Relaxed structures from a DFT study of Be on Si's site in HfSiO4 (I41/amd)

They can include metastable forms and reference structures, such as a clean host or a free molecule. Learned potentials proposed many of the starting structures, and made any amorphous part.

A periodic cell (BeHf42O168Si41, atomic moments summing to 1.6 μB), relaxed in r2SCAN with forces of up to 0.21 eV/Å left:
252
Lattice="-13.1625 0 5.9708 -6.5812 -13.1625 0 3.2906 3.2906 14.927" pbc="T T T"
O -4.505 -8.234 0.333
Si -3.29 -4.938 0.745
O -6.568 -12.746 1.188
O -6.599 -10.292 1.179
O -9.891 -12.738 1.837
O -3.288 -6.153 1.826
O -3.292 -3.721 1.824
Be -6.574 -11.509 2.236
Si -6.582 -4.937 2.237
Hf -3.294 -1.648 2.238
O -7.801 -8.213 2.648
O -5.358 -8.207 2.646
O -1.223 -1.663 2.641
O -5.367 -1.647 2.653
O -11.958 -11.516 3.323
O -7.809 -11.504 3.288
O -7.797 -4.936 3.319
O -5.366 -4.937 3.319
Hf -9.883 -11.515 3.737
Si -6.577 -8.225 3.716
Hf -9.872 -4.935 3.731
Hf -3.291 -4.938 3.731
Si -6.584 -1.647 3.732
O -9.866 -9.442 4.146
O -9.873 -7.01 4.145
O -3.287 -7.009 4.147
O -9.872 -2.86 4.145
O -3.293 -2.863 4.145
O -3.283 -0.43 4.146
O -6.569 -9.454 4.78
O -13.164 -9.444 4.812
O -13.162 -7.011 4.811
O -6.582 -7.02 4.811
O -6.583 -2.864 4.812
O -6.584 -0.431 4.812
O -0.021 -0.417 4.779
Hf -13.167 -11.518 5.226
Hf -6.573 -11.516 5.178
Si -9.869 -8.225 5.225
Hf -13.163 -4.936 5.225
Hf -6.581 -4.939 5.223
Si -9.871 -1.644 5.225
Si -3.289 -1.648 5.224
O -15.246 -11.519 5.64
O -11.089 -11.518 5.641
O -8.652 -11.522 5.633
O -11.087 -4.937 5.636
O -8.655 -4.939 5.637
O -4.507 -4.939 5.638
O -2.073 -4.936 5.638
O -17.677 -11.505 5.665
O -15.235 -8.225 6.304
O -11.085 -8.228 6.304
O -8.65 -8.23 6.301
O -4.508 -8.227 6.306
O -11.088 -1.642 6.304
O -8.656 -1.647 6.305
O -4.506 -1.646 6.303
O -2.073 -1.647 6.304
Si -16.453 -11.514 6.733
Si -9.867 -11.52 6.715
Hf -13.162 -8.228 6.718
Hf -6.579 -8.229 6.718
Si -9.872 -4.938 6.716
Si -3.29 -4.938 6.718
Hf -13.162 -1.647 6.713
Hf -6.581 -1.647 6.716
O -13.162 -10.303 7.13
O -6.581 -10.296 7.121
O -13.162 -6.157 7.131
O -6.58 -6.155 7.13
O -13.162 -3.728 7.127
O -6.58 -3.723 7.13
O -6.581 0.428 7.13
O 0.003 0.424 7.12
O -16.434 -10.297 7.806
O -9.867 -10.303 7.795
O -9.871 -6.155 7.796
O -3.291 -6.153 7.8
O -9.871 -3.722 7.796
O -3.291 -3.721 7.797
O -9.859 0.426 7.803
O -3.289 0.426 7.796
Si -13.161 -11.519 8.211
Si -6.581 -11.517 8.195
Hf -16.453 -8.228 8.211
Hf -9.871 -8.229 8.209
Hf -3.289 -8.226 8.217
Si -13.162 -4.94 8.209
Si -6.581 -4.938 8.21
Hf -9.871 -1.645 8.21
Hf -3.291 -1.647 8.21
O -14.376 -8.226 8.624
O -11.944 -8.228 8.624
O -7.796 -8.227 8.622
O -5.365 -8.226 8.624
O -11.947 -1.658 8.614
O -7.797 -1.649 8.623
O -5.365 -1.647 8.622
O -1.215 -1.646 8.621
O -18.521 -11.534 9.27
O -14.373 -11.52 9.294
O -11.942 -11.518 9.289
O -14.378 -4.936 9.29
O -11.946 -4.938 9.29
O -7.797 -4.939 9.29
O -5.365 -4.939 9.29
O -1.215 1.644 9.281
O 1.215 1.646 9.282
Hf -16.464 -11.519 9.704
Si -13.161 -8.226 9.704
Si -6.581 -8.227 9.703
Hf -9.872 -4.938 9.702
Hf -3.29 -4.938 9.704
Si -13.169 -1.646 9.685
Si -6.58 -1.647 9.703
Si 0 -1.646 9.703
Hf -3.29 1.643 9.701
O -16.459 -9.442 10.119
O -9.869 -9.444 10.115
O -9.869 -7.012 10.116
O -3.291 -7.011 10.124
O -9.872 -2.863 10.115
O -3.29 -2.862 10.115
O -9.877 -0.432 10.116
O -3.29 -0.431 10.114
O -13.16 -9.441 10.784
O -6.582 -9.444 10.781
O -13.16 -7.009 10.784
O -6.581 -7.012 10.784
O -13.161 -2.851 10.779
O -6.581 -2.864 10.782
O -6.58 -0.432 10.783
O 0 -0.43 10.781
Si -16.454 -8.226 11.198
Si -9.87 -8.229 11.196
Si -3.291 -8.226 11.211
Hf -13.162 -4.933 11.194
Hf -6.58 -4.937 11.196
Si -9.875 -1.647 11.195
Si -3.291 -1.647 11.196
Hf -6.583 1.645 11.193
Hf -0.001 1.644 11.188
O -17.672 -11.512 11.614
O -15.237 -11.516 11.614
O -11.088 -4.936 11.608
O -8.655 -4.938 11.609
O -4.506 -4.937 11.607
O -2.073 -4.935 11.606
O -4.506 1.644 11.607
O -2.074 1.645 11.605
O 2.071 1.647 11.604
O -15.237 -8.226 12.278
O -11.086 -8.227 12.277
O -8.653 -8.228 12.276
O -4.513 -8.224 12.285
O -11.094 -1.642 12.271
O -8.659 -1.647 12.275
O -4.508 -1.648 12.274
O -2.074 -1.646 12.274
Si -16.453 -11.514 12.691
Hf -13.162 -8.227 12.688
Hf -6.577 -8.231 12.689
Si -9.872 -4.936 12.688
Si -3.289 -4.937 12.687
Hf -13.165 -1.643 12.688
Hf -6.582 -1.646 12.688
Hf -0.001 -1.646 12.688
Si -3.29 1.643 12.686
O -13.162 -10.301 13.102
O -6.584 -10.301 13.099
O -13.162 -6.151 13.1
O -6.579 -6.158 13.105
O -13.162 -3.718 13.1
O -6.583 -3.723 13.101
O -6.583 0.428 13.101
O 0 0.429 13.099
O -16.453 -10.299 13.774
O -9.87 -10.302 13.766
O -9.872 -6.152 13.768
O -3.286 -6.156 13.762
O -9.874 -3.719 13.767
O -3.291 -3.721 13.764
O -9.873 0.43 13.769
O -3.291 0.427 13.766
Hf -9.868 -8.227 14.182
Hf -3.289 -8.218 14.235
Si -13.163 -4.935 14.18
Si -6.583 -4.939 14.181
Hf -3.291 -1.65 14.183
Hf -9.872 -1.644 14.18
Si -6.583 1.645 14.18
Si -0.003 1.646 14.178
O -14.378 -8.226 14.594
O -11.945 -8.226 14.593
O -7.789 -8.225 14.597
O -5.355 -8.247 14.623
O -11.947 -1.646 14.592
O -7.799 -1.645 14.593
O -5.368 -1.645 14.592
O -1.215 -1.646 14.592
O -14.379 -4.935 15.26
O -11.947 -4.935 15.26
O -7.799 -4.937 15.26
O -5.368 -4.94 15.261
O -7.799 1.645 15.261
O -5.367 1.645 15.261
O -1.218 1.644 15.259
O 1.213 1.652 15.258
Si -13.162 -8.226 15.673
Si -6.581 -8.232 15.689
Hf -3.292 -4.953 15.674
Hf -9.873 -4.936 15.674
Si -6.583 -1.644 15.672
Hf -9.874 1.648 15.675
Hf -3.293 1.644 15.672
O -16.454 -9.441 16.095
O -9.875 -9.442 16.085
O -9.875 -7.011 16.086
O -9.873 -2.86 16.085
O -3.292 -2.858 16.083
O -9.873 -0.428 16.086
O -3.291 -0.427 16.087
O -13.164 -9.442 16.753
O -13.163 -7.01 16.753
O -6.594 -7.011 16.763
O -13.163 -2.862 16.753
O -6.584 -2.86 16.752
O -6.583 -0.428 16.753
Si -9.879 -8.227 17.167
Hf -13.163 -4.936 17.166
Hf -6.58 -4.934 17.165
Si -9.872 -1.644 17.166
Hf -6.584 1.646 17.167
O -11.088 -4.936 17.579
O -8.656 -4.936 17.58
O -8.658 1.649 17.581
O -4.51 1.645 17.579
O -11.096 -8.227 18.246
O -11.089 -1.646 18.245
O -8.656 -1.645 18.245
O -15.233 -8.227 18.256
Hf -13.168 -8.225 18.66
Si -9.872 -4.937 18.66
Si -9.877 1.651 18.659
O -13.162 -6.154 19.072
O -13.163 -3.721 19.072
O -6.585 2.865 19.075
O -9.875 0.43 19.734
O -9.879 2.868 19.74
Si -13.161 -4.938 20.152
O -11.947 -1.646 20.563

A periodic cell (BeHf42O168Si41, charge +1, atomic moments summing to 2.4 μB), relaxed in r2SCAN with forces of up to 0.24 eV/Å left:
252
Lattice="-13.1625 0 5.9708 -6.5812 -13.1625 0 3.2906 3.2906 14.927" pbc="T T T"
O -4.502 -8.232 0.337
Si -3.286 -4.939 0.743
O -6.581 -10.289 1.143
O -6.582 -12.747 1.196
O -9.885 -12.737 1.845
O -3.282 -6.151 1.828
O -3.286 -3.721 1.822
Be -6.579 -11.446 2.188
Si -6.58 -4.944 2.237
Hf -3.303 -1.655 2.235
O -1.215 -1.641 2.62
O -7.804 -8.217 2.651
O -5.359 -8.217 2.651
O -5.365 -1.643 2.657
O -11.975 -11.52 3.325
O -7.806 -11.506 3.273
O -7.794 -4.944 3.323
O -5.363 -4.941 3.321
Hf -9.947 -11.518 3.744
Si -6.582 -8.221 3.715
Hf -9.87 -4.938 3.731
Hf -3.291 -4.938 3.735
Si -6.585 -1.647 3.732
O -9.862 -9.453 4.149
O -9.873 -7.016 4.143
O -3.289 -7.013 4.144
O -9.869 -2.865 4.147
O -3.282 -2.856 4.139
O -3.276 -0.424 4.146
O 0.002 -0.331 4.695
O -13.167 -9.455 4.812
O -6.582 -9.476 4.755
O -13.162 -7.024 4.81
O -6.581 -7.03 4.821
O -6.581 -2.864 4.812
O -6.586 -0.431 4.813
Hf -13.19 -11.522 5.236
Si -9.867 -8.23 5.225
Hf -13.161 -4.96 5.208
Hf -6.58 -4.938 5.221
Si -9.866 -1.646 5.22
Si -3.279 -1.645 5.224
Hf -6.582 -11.486 5.257
O -15.26 -11.515 5.648
O -11.098 -11.522 5.64
O -8.661 -11.517 5.628
O -11.09 -4.943 5.636
O -8.654 -4.943 5.638
O -4.505 -4.937 5.635
O -2.071 -4.928 5.634
O -17.701 -11.56 5.677
O -15.236 -8.239 6.306
O -11.085 -8.234 6.302
O -8.646 -8.234 6.299
O -4.517 -8.234 6.3
O -11.088 -1.64 6.298
O -8.655 -1.647 6.308
O -4.498 -1.645 6.3
O -2.055 -1.629 6.293
Si -16.469 -11.527 6.735
Si -9.873 -11.52 6.718
Hf -13.161 -8.236 6.718
Hf -6.58 -8.209 6.73
Si -9.873 -4.944 6.715
Si -3.288 -4.934 6.715
Hf -13.162 -1.72 6.684
Hf -6.573 -1.65 6.715
O -13.162 -10.308 7.132
O -6.58 -10.299 7.126
O -13.163 -6.168 7.132
O -6.582 -6.15 7.132
O -13.161 -3.744 7.12
O -6.581 -3.72 7.127
O -6.582 0.425 7.133
O 0.003 0.433 7.115
O -16.464 -10.313 7.819
O -9.867 -10.302 7.793
O -9.873 -6.157 7.798
O -3.292 -6.152 7.793
O -9.875 -3.723 7.792
O -3.286 -3.715 7.792
O -9.865 0.423 7.817
O -3.287 0.426 7.793
Si -13.141 -11.522 8.211
Hf -16.456 -8.22 8.207
Hf -9.874 -8.232 8.211
Hf -3.288 -8.226 8.213
Si -13.162 -4.954 8.209
Si -6.581 -4.932 8.212
Hf -9.858 -1.658 8.208
Hf -3.289 -1.644 8.212
Si 0.005 1.643 8.21
O -14.382 -8.236 8.626
O -11.948 -8.231 8.623
O -7.796 -8.224 8.62
O -5.368 -8.222 8.621
O -11.946 -1.641 8.591
O -7.794 -1.645 8.625
O -5.363 -1.646 8.619
O -1.208 -1.647 8.62
O -18.521 -11.506 9.243
O -14.354 -11.518 9.296
O -11.93 -11.518 9.291
O -14.376 -4.928 9.289
O -11.947 -4.929 9.288
O -7.8 -4.932 9.288
O -5.366 -4.935 9.289
O -1.212 1.641 9.284
O 1.22 1.643 9.286
Hf -16.378 -11.518 9.721
Si -13.163 -8.227 9.704
Si -6.582 -8.226 9.704
Hf -9.87 -4.94 9.706
Hf -3.29 -4.934 9.7
Si -13.161 -1.619 9.668
Si -6.576 -1.644 9.704
Si 0.003 -1.648 9.709
Hf -3.279 1.644 9.704
O -16.464 -9.45 10.121
O -9.868 -9.444 10.114
O -9.874 -7.012 10.115
O -3.293 -7.008 10.115
O -9.879 -2.857 10.109
O -3.288 -2.858 10.11
O -9.883 -0.424 10.117
O -3.286 -0.43 10.113
O -13.161 -9.442 10.786
O -6.582 -9.443 10.782
O -13.164 -7.004 10.779
O -6.586 -7.01 10.784
O -6.582 -2.861 10.782
O -13.161 -2.806 10.779
O -6.578 -0.426 10.781
O 0.004 -0.429 10.783
Si -16.458 -8.227 11.197
Si -9.873 -8.228 11.196
Si -3.296 -8.222 11.199
Hf -13.161 -4.928 11.187
Hf -6.58 -4.934 11.198
Si -9.879 -1.645 11.195
Si -3.289 -1.646 11.196
Hf -6.558 1.646 11.21
Hf 0.005 1.643 11.194
O -17.664 -11.515 11.6
O -15.229 -11.517 11.611
O -11.09 -4.929 11.605
O -8.657 -4.938 11.607
O -4.508 -4.928 11.6
O -2.073 -4.93 11.599
O -4.495 1.644 11.61
O -2.067 1.643 11.607
O 2.076 1.652 11.608
O -15.241 -8.227 12.275
O -11.087 -8.227 12.277
O -8.656 -8.227 12.277
O -4.514 -8.217 12.28
O -11.104 -1.628 12.263
O -8.662 -1.646 12.272
O -4.508 -1.647 12.273
O -2.071 -1.648 12.274
Hf -13.163 -8.225 12.688
Hf -6.586 -8.232 12.685
Si -9.873 -4.935 12.687
Si -3.29 -4.92 12.675
Hf -13.16 -1.655 12.706
Hf -6.58 -1.647 12.687
Hf -0.002 -1.65 12.687
Si -9.87 1.646 12.691
Si -3.28 1.642 12.691
O -13.157 -10.301 13.102
O -6.584 -10.3 13.099
O -6.572 -6.163 13.107
O -13.162 -6.146 13.091
O -13.161 -3.716 13.096
O -6.586 -3.724 13.101
O -6.578 0.429 13.101
O 0.004 0.427 13.101
O -3.291 -6.149 13.742
O -16.456 -10.299 13.767
O -9.863 -10.302 13.769
O -9.873 -6.151 13.767
O -9.876 -3.716 13.764
O -3.289 -3.717 13.761
O -9.872 0.428 13.766
O -3.284 0.426 13.771
Hf -9.871 -8.228 14.181
Hf -3.298 -8.182 14.195
Si -13.162 -4.937 14.178
Si -6.583 -4.941 14.181
Hf -3.289 -1.654 14.184
Hf -9.867 -1.643 14.179
Si -6.58 1.645 14.182
Si -0.003 1.646 14.175
O -5.343 -8.266 14.633
O -14.379 -8.224 14.589
O -11.945 -8.225 14.592
O -7.785 -8.222 14.6
O -11.948 -1.648 14.591
O -7.798 -1.646 14.592
O -5.366 -1.646 14.592
O -1.21 -1.649 14.591
O -14.379 -4.935 15.255
O -11.947 -4.935 15.258
O -7.8 -4.942 15.262
O -5.371 -4.941 15.263
O -7.798 1.643 15.261
O -5.365 1.643 15.263
O -1.212 1.644 15.265
O 1.219 1.652 15.254
Si -13.164 -8.227 15.669
Si -6.578 -8.234 15.688
Hf -3.292 -4.971 15.672
Hf -9.874 -4.939 15.67
Si -6.581 -1.644 15.672
Hf -9.869 1.647 15.675
Hf -3.294 1.64 15.669
O -16.455 -9.44 16.09
O -9.877 -9.446 16.087
O -9.879 -7.013 16.087
O -9.87 -2.864 16.082
O -3.289 -2.864 16.083
O -9.873 -0.43 16.084
O -3.287 -0.43 16.091
O -13.168 -9.442 16.752
O -13.166 -7.014 16.753
O -6.58 -7.021 16.773
O -13.161 -2.867 16.754
O -6.584 -2.86 16.753
O -6.581 -0.431 16.756
Si -9.897 -8.23 17.163
Hf -13.165 -4.941 17.165
Hf -6.58 -4.928 17.161
Si -9.871 -1.647 17.162
Hf -6.582 1.643 17.164
O -11.09 -4.945 17.578
O -8.653 -4.948 17.581
O -4.508 1.643 17.578
O -8.654 1.65 17.581
O -11.106 -8.232 18.25
O -11.086 -1.654 18.245
O -8.656 -1.652 18.244
O -15.242 -8.219 18.252
Hf -13.175 -8.233 18.653
Si -9.874 -4.949 18.656
Si -9.871 1.658 18.658
O -13.176 -6.167 19.08
O -13.157 -3.728 19.071
O -6.577 2.862 19.071
O -9.871 0.424 19.73
O -9.872 2.864 19.753
Si -13.163 -4.944 20.152
O -11.94 -1.65 20.563

A periodic cell (BeHf16O64Si15, charge +1, net moment 3 μB), relaxed in HSE06 with forces of up to 0.33 eV/Å left:
96
Lattice="6.5812 -6.5812 5.9708 6.5812 6.5812 5.9708 -6.5812 -6.5812 5.9708" pbc="T T T"
O -1.21 -1.644 2.633
O 1.21 -1.643 2.632
Si 0 -1.619 3.711
Hf 3.371 1.64 3.744
O 3.295 -2.861 4.149
O 3.272 -0.433 4.15
O 0 -0.34 4.71
O 0 -2.807 4.816
Hf 0.001 -4.925 5.218
Si 3.281 -1.649 5.227
O -2.085 -4.928 5.648
O 2.086 -4.928 5.648
O 2.082 1.644 5.634
O 4.506 1.638 5.646
O -4.519 -4.985 5.67
O 4.52 -4.985 5.671
O 2.064 -1.635 6.3
O 4.491 -1.649 6.301
Si -3.295 -4.943 6.73
Si 3.295 -4.943 6.73
Hf 6.582 -1.703 6.713
Hf 0 -1.649 6.742
Si 3.287 1.641 6.721
Hf 6.582 4.842 6.699
O 0.001 -6.137 7.123
O 0.001 -3.717 7.134
O 6.582 -3.719 7.075
O 6.582 0.413 7.139
O 6.582 2.825 7.139
O 6.582 -6.158 7.212
O -3.289 -6.151 7.812
O 3.291 -6.151 7.813
O -3.289 -3.733 7.81
O 3.29 -3.733 7.811
O 3.285 0.433 7.798
O 3.294 2.853 7.794
Be 6.583 -4.818 8.144
Hf -3.285 -8.239 8.209
Hf 3.286 -8.238 8.209
Si 0 -4.932 8.199
Hf 3.294 -1.643 8.209
Si 6.582 1.61 8.22
O -1.211 -8.202 8.613
O 1.212 -8.202 8.613
O 5.364 -1.657 8.626
O 7.799 -1.657 8.626
O -1.208 -1.644 8.638
O 1.21 -1.644 8.638
O 5.366 -4.907 9.235
O 7.797 -4.908 9.234
O -1.2 -4.941 9.287
O 1.199 -4.941 9.287
O 5.372 1.64 9.299
O 7.79 1.64 9.3
Si 0 -8.203 9.687
Hf 3.209 -4.941 9.716
Si 0 -1.633 9.723
Si 6.582 -1.649 9.689
Hf 3.291 1.637 9.71
Hf 9.872 1.637 9.71
O 3.287 -9.442 10.12
O 3.311 -7.013 10.121
O 3.298 -2.87 10.124
O 9.866 -2.87 10.124
O 3.296 -0.442 10.116
O 9.868 -0.441 10.116
O 0 -9.428 10.739
O 6.582 -2.9 10.729
O 0 -7.007 10.771
O 0 -2.871 10.783
O 6.581 -0.452 10.786
O 0 -0.435 10.817
Hf 0 -11.459 11.207
Si 3.301 -8.23 11.198
Hf -0.001 -4.966 11.217
Si 3.295 -1.65 11.194
Si 9.869 -1.65 11.194
Hf 6.582 -4.917 11.261
O 2.075 -4.944 11.618
O 4.5 -4.937 11.604
O 2.091 -8.23 12.272
O 4.519 -8.217 12.27
O 4.507 -1.656 12.268
O 8.657 -1.656 12.269
O 2.079 -1.644 12.269
O 11.084 -1.644 12.27
Si 3.295 -4.94 12.692
Hf 6.581 -1.628 12.688
O 6.582 -6.14 13.11
O 6.582 -3.717 13.112
O 3.296 -6.148 13.769
O 3.287 -3.728 13.765
Hf 3.288 -8.224 14.179
Si 6.581 -4.929 14.198
O 5.367 -4.925 15.265
O 7.797 -4.926 15.264

A periodic cell (BeHf16O64Si15), relaxed in HSE06 with forces of up to 0.20 eV/Å left:
96
Lattice="6.5812 -6.5812 5.9708 6.5812 6.5812 5.9708 -6.5812 -6.5812 5.9708" pbc="T T T"
O -1.214 -1.652 2.637
O 1.207 -1.656 2.642
Si -0.006 -1.634 3.72
Hf 3.217 1.649 3.734
O 3.297 -2.868 4.15
O 3.277 -0.444 4.147
O 0.006 -2.842 4.803
O -0.045 -0.41 4.777
Hf 0.008 -4.929 5.225
Si 3.285 -1.652 5.225
O -4.502 -4.98 5.65
O -2.08 -4.932 5.646
O 2.095 -4.93 5.647
O 4.505 1.639 5.649
O 4.527 -4.982 5.673
O 2.087 1.641 5.686
O 4.493 -1.659 6.302
O 2.069 -1.64 6.3
Si -3.291 -4.94 6.727
Si 3.303 -4.943 6.731
Hf 6.585 -1.719 6.716
Hf -0.007 -1.634 6.727
Si 3.313 1.641 6.736
Hf 6.579 4.855 6.702
O -0.007 -6.137 7.125
O -0.007 -3.716 7.135
O 6.624 -3.728 7.071
O 6.577 0.409 7.133
O 6.578 2.827 7.135
O 6.614 -6.158 7.226
O -3.309 -6.155 7.797
O 3.285 -6.151 7.813
O -3.294 -3.722 7.79
O 3.281 -3.73 7.807
O 3.308 0.43 7.809
O 3.315 2.856 7.805
Hf -3.291 -8.23 8.208
Hf 3.282 -8.236 8.21
Si -0.037 -4.929 8.209
Be 6.717 -4.802 8.21
Hf 3.289 -1.646 8.213
Si 6.589 1.608 8.211
O -1.215 -8.21 8.611
O 1.211 -8.204 8.614
O 5.363 -1.665 8.624
O -1.212 -1.628 8.635
O 1.211 -1.638 8.639
O 7.796 -1.649 8.63
O 5.36 -4.905 9.194
O -1.237 -4.941 9.288
O 1.182 -4.94 9.286
O 7.79 -4.894 9.349
O 5.381 1.638 9.295
O 7.802 1.639 9.286
Si -0.003 -8.205 9.684
Hf 3.212 -4.939 9.718
Si -0.002 -1.628 9.717
Si 6.578 -1.647 9.693
Hf 3.296 1.636 9.712
Hf 9.884 1.637 9.694
O 3.285 -9.441 10.124
O 3.306 -7.016 10.117
O 3.289 -2.867 10.122
O 9.881 -2.854 10.123
O 3.295 -0.441 10.12
O 9.867 -0.431 10.117
O -0.003 -9.431 10.734
O -0.005 -7.013 10.77
O -0.007 -2.864 10.778
O 6.538 -2.857 10.771
O -0.001 -0.431 10.815
O 6.586 -0.435 10.773
Hf 0.013 -11.461 11.223
Si 3.294 -8.228 11.198
Hf -0.029 -4.965 11.196
Hf 6.639 -4.923 11.166
Si 3.287 -1.65 11.196
Si 9.871 -1.643 11.193
O 2.073 -4.944 11.613
O 4.506 -4.938 11.576
O 2.083 -8.219 12.269
O 4.506 -8.232 12.274
O 8.658 -1.652 12.267
O 2.07 -1.648 12.269
O 4.495 -1.641 12.272
O 11.083 -1.63 12.273
Si 3.309 -4.939 12.674
Hf 6.573 -1.641 12.678
O 6.593 -6.143 13.105
O 6.593 -3.712 13.105
O 3.308 -6.148 13.757
O 3.298 -3.726 13.753
Hf 3.286 -8.231 14.181
Si 6.591 -4.927 14.18
O 5.375 -4.924 15.256
O 7.805 -4.925 15.256

A periodic cell (BeHf16O64Si15, charge -1, net moment 1 μB), relaxed in HSE06 with forces of up to 0.25 eV/Å left:
96
Lattice="6.5812 -6.5812 5.9708 6.5812 6.5812 5.9708 -6.5812 -6.5812 5.9708" pbc="T T T"
O -1.216 -1.651 2.655
O 1.217 -1.651 2.655
Si 0.001 -1.647 3.724
Hf 3.246 1.646 3.726
O 3.292 -2.857 4.147
O 3.288 -0.435 4.148
O 0 -2.859 4.802
O 0 -0.443 4.807
Hf -0.001 -4.933 5.222
Si 3.289 -1.646 5.223
O -4.492 -4.933 5.64
O -2.074 -4.935 5.643
O 2.075 -4.935 5.642
O 4.493 -4.933 5.639
O 2.077 1.647 5.642
O 4.501 1.647 5.641
O 2.078 -1.644 6.299
O 4.501 -1.649 6.299
Si -3.287 -4.934 6.722
Si 3.288 -4.934 6.721
Hf 6.583 -1.68 6.718
Hf 0.001 -1.632 6.714
Si 3.29 1.647 6.714
Hf 6.583 4.984 6.719
O 0.001 -6.149 7.132
O 6.582 -6.139 7.129
O 0 -3.721 7.132
O 6.582 -3.73 7.135
O 6.581 0.433 7.132
O 6.582 2.863 7.131
O -3.283 -6.152 7.789
O 3.283 -6.15 7.79
O -3.283 -3.718 7.79
O 3.284 -3.719 7.79
O 3.292 0.433 7.791
O 3.292 2.86 7.791
Hf -3.293 -8.224 8.209
Hf 3.293 -8.223 8.209
Si 0 -4.934 8.214
Be 6.583 -4.94 8.215
Hf 3.292 -1.647 8.208
Si 6.582 1.648 8.203
O -1.214 -8.225 8.627
O 1.215 -8.225 8.627
O -1.214 -1.646 8.625
O 1.215 -1.646 8.624
O 5.365 -1.637 8.625
O 7.798 -1.637 8.625
O -1.215 -4.935 9.285
O 1.216 -4.935 9.284
O 5.375 -4.935 9.286
O 7.788 -4.934 9.286
O 5.367 1.647 9.283
O 7.796 1.647 9.285
Si 0 -8.228 9.703
Hf 3.335 -4.935 9.699
Si 0 -1.645 9.701
Si 6.581 -1.641 9.694
Hf 3.279 1.648 9.702
Hf 9.885 1.648 9.699
O 3.291 -9.439 10.118
O 3.295 -7.016 10.118
O 3.296 -2.852 10.117
O 9.868 -2.852 10.117
O 3.291 -0.43 10.117
O 9.873 -0.43 10.118
O 0 -9.441 10.777
O 0 -7.017 10.775
O 0 -2.854 10.775
O 6.582 -2.843 10.778
O 0 -0.431 10.771
O 6.581 -0.429 10.774
Hf 6.581 -4.934 11.105
Si 3.293 -8.227 11.193
Hf 0.003 -4.935 11.193
Si 3.293 -1.642 11.193
Si 9.87 -1.642 11.194
Hf 0.001 -11.522 11.279
O 2.081 -4.935 11.612
O 4.506 -4.934 11.615
O 2.081 -8.231 12.269
O 4.505 -8.226 12.269
O 2.083 -1.639 12.269
O 4.504 -1.643 12.269
O 8.659 -1.643 12.27
O 11.081 -1.64 12.27
Si 3.292 -4.935 12.685
Hf 6.582 -1.657 12.689
O 6.582 -6.155 13.107
O 6.583 -3.714 13.107
O 3.29 -6.149 13.761
O 3.29 -3.72 13.761
Hf 3.289 -8.227 14.177
Si 6.582 -4.935 14.178
O 5.362 -4.935 15.249
O 7.802 -4.935 15.25

A periodic cell (BeHf16O64Si15, charge -2), relaxed in HSE06:
96
Lattice="6.5812 -6.5812 5.9708 6.5812 6.5812 5.9708 -6.5812 -6.5812 5.9708" pbc="T T T"
O -1.22 -1.65 2.664
O 1.22 -1.65 2.665
Si 0 -1.65 3.727
Hf 3.195 1.645 3.729
O 3.287 -2.86 4.149
O 3.289 -0.441 4.148
O 0 -2.869 4.8
O 0 -0.462 4.823
Hf 0 -4.936 5.224
Si 3.289 -1.647 5.225
O -4.474 -4.936 5.626
O -2.067 -4.937 5.65
O 2.068 -4.937 5.649
O 4.475 -4.936 5.626
O 4.502 1.644 5.648
O 2.073 1.644 5.661
O 2.077 -1.649 6.301
O 4.496 -1.648 6.302
Si -3.286 -4.936 6.722
Si 3.287 -4.936 6.722
Hf 6.582 -1.742 6.72
Hf 0 -1.629 6.718
Si 3.294 1.645 6.719
Hf 6.582 5.032 6.721
O 0.001 -6.15 7.136
O 6.582 -6.154 7.109
O 0.001 -3.723 7.136
O 6.582 -3.719 7.112
O 6.582 0.421 7.136
O 6.582 2.867 7.136
O -3.287 -6.156 7.785
O 3.287 -6.156 7.785
O -3.286 -3.716 7.785
O 3.287 -3.717 7.785
O 3.295 0.429 7.795
O 3.295 2.861 7.795
Hf -3.296 -8.222 8.21
Hf 3.297 -8.222 8.211
Si 0 -4.936 8.224
Be 6.582 -4.931 8.209
Hf 3.296 -1.651 8.211
Si 6.582 1.645 8.196
O -1.216 -8.224 8.625
O 1.217 -8.224 8.625
O -1.216 -1.65 8.625
O 1.216 -1.651 8.624
O 5.362 -1.642 8.635
O 7.801 -1.642 8.635
O -1.223 -4.936 9.284
O 1.223 -4.936 9.284
O 5.364 -4.935 9.31
O 7.799 -4.935 9.309
O 5.368 1.645 9.284
O 7.795 1.645 9.284
Si 0 -8.224 9.701
Hf 3.388 -4.936 9.701
Si 0 -1.65 9.701
Si 6.581 -1.641 9.698
Hf 3.275 1.645 9.702
Hf 9.888 1.645 9.701
O 3.295 -9.441 10.12
O 3.293 -7.022 10.119
O 3.293 -2.851 10.118
O 9.87 -2.85 10.118
O 3.295 -0.432 10.12
O 9.869 -0.432 10.12
O 0 -9.445 10.759
O 0 -7.016 10.772
O 0 -2.857 10.772
O 6.582 -2.829 10.795
O 0 -0.428 10.758
O 6.582 -0.423 10.771
Hf 6.581 -4.936 11.05
Si 3.293 -8.229 11.196
Hf 0.001 -4.937 11.196
Si 3.293 -1.644 11.195
Si 9.871 -1.644 11.196
Hf 0.001 -11.518 11.34
O 2.079 -4.937 11.619
O 4.509 -4.937 11.633
O 2.086 -8.229 12.272
O 4.505 -8.231 12.271
O 2.086 -1.644 12.272
O 4.505 -1.642 12.271
O 8.658 -1.642 12.271
O 11.077 -1.644 12.273
Si 3.287 -4.937 12.69
Hf 6.581 -1.662 12.69
O 6.582 -6.164 13.118
O 6.582 -3.71 13.117
O 3.287 -6.153 13.766
O 3.287 -3.72 13.766
Hf 3.285 -8.233 14.18
Si 6.582 -4.937 14.181
O 5.355 -4.936 15.244
O 7.809 -4.936 15.244
